First-principles data

We ran WC on rock salt NaBr (ε_[001] = -2%, uniaxial) and found that its computed minimum vertical band gap is 4.074 eV. Measurements on unstrained NaBr (NaCl structure, Fm-3m) find a band gap of 7.5 eV.

When tetragonal AgZnPS₄ [I4̄] is calculated with PBEsol, the computed minimum vertical band gap is 2.382 eV. Experimentally, AgZnPS4 (Pna21) has an optical gap of 2.76 eV (at an unstated temperature).